Simulation summary

Compound  Symmetry  measured  Method  Density of electronic states g(E) within roughly 0.2 eV on either side of the Fermi level [states/eV per atom]  ⟨vF⟩ [10⁵ m/s]  Directionally averaged bare plasma frequency [eV]  Direction-averaged ρλ [10⁻¹⁶ Ω m²]
fcc Ir  Fm-3m  Ir (Fm-3m): product of resistivity and mean free path 3.8 10⁻¹⁶ Ω m² (film, 295 K, by Fuchs' model, Fuchs-Sondheimer fit of resistivity against thickness)  PBE  0.948  7.665  10.46  3.728